Calculated properties

compound & space group & case & theory & remark & net moment [μB/atom] & lab value \\
\hline
Fe3Rh3AsP2 & Pm & +2.25% uniaxial strain along [010] & PBE & - & 0.7 & - \\
Bi$_2$MnFeO$_6$ & R3 & - & r2SCAN & - & 0.1 & - \\
CoCuAl$_2$ & P4/mmm & - & PBEsol & - & 0.1 & - \\
MnCoNi6 & P4/mmm & -3% uniaxial strain along [110] & PBEsol & - & 1.1 & - \\
PdCo & P$\bar{3}$m1 & -1% biaxial strain in the (0001) plane & PBE & not the ground state & 0.0 & unstrained PdCo (Fm-3m): saturation moment per atom 1.16 μB (extrapolated to 0 K and infinite field, magnetic induction) \\
Fe$_3$Si (triiron silicide) & Fm$\bar{3}$m & - & SCAN & - & 1.6 & saturation moment per atom 1.27 μB (D0_3, 6.5 K, bulk, prepared at 800 C) \\
sarcopside-type Ni3P2O8 & P21/c & +1% uniaxial strain along [010] & PBEsol & - & 0.5 & - \\
AgMnTiO$_4$ & Pnma & - & PBE+U & - & 0.6 & - \\
AgCrSe$_2$ (silver chromium diselenide) & R3m & spins alternating (10-10) planes & mBJ & - & 0.0 & AgCrSe2 (hexagonal delafossite-type, polar R3m): saturation moment per atom 0.7 μB (single crystal, in a saturating field, pulsed-field magnetization) \\
MnFePtNi$_9$ & P4mm & - & PBEsol & - & 1.0 & - \\
Fe7Ni & C2/m & -2% biaxial strain in the (001) plane & LDA & - & 1.7 & - \\
ilmenite (TiFeO$_3$) & - & +2% uniaxial strain along [0001] & HSEsol & - & 0.8 & - \\
CoMoS$_2$Se$_2$ & - & two-dimensional structure, +3% uniaxial strain in its plane, at right angles to a shortest lattice vector & PBEsol & - & 0.2 & - \\
MnPtNi$_6$ & P4/mmm & - & revTPSS & - & 0.9 & - \\
MnPtSb & P42/mmc & - & PBEsol & - & 1.4 & MnPtSb (C1_b half-Heusler, F-43m): saturation moment per atom 1.33 μB \\
Li$_2$CoSnS$_4$ & Fmm2 & - & PBEsol & - & 0.0 & - \\
La3V2B3C3 & P63/m & - & PBE & - & 0.0 & - \\
NaScFe$_2$O$_4$ & P4/mmm & - & r2SCAN & - & 0.9 & - \\
PbCo2ZrO6 & P4/mmm & - & WC & doubtful & 0.0 & - \\
Sr$_2$LaNi$_4$O$_8$ & Amm2 & - & r2SCAN & - & 0.2 & - \\
TiPt6Si6 & P6/mmm & at 10 GPa & PBE & - & 0.0 & - \\
Pb$_2$FeTaO$_6$ (lead ferrotantalate) & Fm$\bar{3}$m & - & r2SCAN & - & 0.0 & - \\
FeCoCdPb & P4mm & - & PBEsol & - & 0.9 & - \\
CoCu$_2$ & Fm$\bar{3}$m & - & PBEsol & - & 0.5 & - \\
Sn$_2$RuTaO$_6$ & Fm$\bar{3}$m & - & r2SCAN & - & 0.1 & - \\
Fe$_3$Co$_3$Mn$_2$ & Pmmm & on the lattice of Fe3Co3Pt2 & PBEsol & - & 2.2 & - \\
Pb$_3$SnRu$_2$O$_9$ & P4/mmm & - & WC & - & 0.2 & - \\
CuMn2AsSe4 & Cm & +1% biaxial strain in the (001) plane & PBEsol & - & 0.0 & - \\
Ca$_3$InNiO$_6$ & R$\bar{3}$c & - & r2SCAN & - & 0.1 & - \\
ordered Ta$_{0.5}$Nb$_{0.5}$Co$_2$ & R$\bar{3}$m & +1.5% biaxial strain in the (0001) plane & AM05 & - & 0.1 & - \\
NiFe & R$\bar{3}$m & - & PBE & - & 1.5 & Fe0.5Ni0.5 (alloy, Fm-3m): saturation moment per atom 1.69 μB (experimental value quoted from Swartzendruber et al.) \\
FePdNi$_2$ & R3m & -2% uniaxial strain along [0001] & PBEsol & - & 1.1 & - \\